Simulation summary

PBE0 run on tetragonal spinel ZnMn2O4 (remark: without LO-TO splitting) finished: highest zone-center phonon frequency = 696 cm⁻¹ [measured: highest zone-centre phonon = 679 cm⁻¹ (tetragonal spinel, ceramic, 300 K, micro-Raman scattering)]
DFT-LDA run on CuCrO2 (R-3m) (remark: without LO-TO splitting) finished: highest zone-center phonon frequency = 732 cm⁻¹ [measured: highest zone-centre phonon = 702.7 cm⁻¹ (3-layer polytype, powder, Raman)]
PBE+U run on SrFe2As2 (I4/mmm) (remark: without LO-TO splitting) finished: highest zone-center phonon frequency = 242 cm⁻¹ [measured: highest zone-centre phonon = 264 cm⁻¹ (tetragonal ThCr2Si2 type, 300 K, polarized Raman scattering)]
rev-vdW-DF2 run on 211 MAX phase Ta2AlC (remark: without LO-TO splitting) finished: highest zone-center phonon frequency = 666 cm⁻¹
vdW-DF2 run on zinc blende AlN (remark: without LO-TO splitting) finished: highest zone-center phonon frequency = 621 cm⁻¹ [measured: AlN (F-43m): highest zone-centre phonon = 646 cm⁻¹ (film, infrared spectroscopic ellipsometry)]
revPBE+D3 run on HoPO4 (I4_1/amd) (remark: without LO-TO splitting) finished: highest zone-center phonon frequency = 1032 cm⁻¹ [measured: highest zone-centre phonon = 1055 cm⁻¹ (295 K, micro-Raman)]
DFT-LDA run on wurtzite BeO (P63mc) (remark: without LO-TO splitting) finished: highest zone-center phonon frequency = 895 cm⁻¹ [measured: highest zone-centre phonon = 1097 cm⁻¹ (bromellite, Raman)]
PBE0 run on diamond (C) (remark: without LO-TO splitting) finished: highest zone-center phonon frequency = 1375 cm⁻¹ [measured: highest zone-centre phonon = 1331 cm⁻¹ (diamond, Raman)]